Simulation summary

## ordered TaAs0.4P0.6 (P-6m2), neutral missing tantalum atom (site 3 of 3), 30-atom cell, from the pure elements
DFT-LDA results
remark: doubtful: it includes the strain energy of another functional's geometry
formation energy: 4.61 eV

## ScInZnSe3(010) (P21/m), 3.9 Å film
HSE results
computed band gap: 2.82 eV

## Fe3Al2Si3 (P-1), Ru substituting for Al (15-fold site), 1 in 8
r²SCAN results
computed largest gap near EF: 0.215 eV
computed energy gap between occupied and unoccupied states: 0.000 eV
measured: undoped Fe3Al2Si3 (P-1): band gap = 0.18 eV (polycrystal, Arrhenius plot of resistivity)

## LiPrGe(10-10) (P-62m), 6.2 Å film
GGA-PBEsol results
remark: doubtful: the cell may not be fully relaxed
vacuum work function: 2.61 eV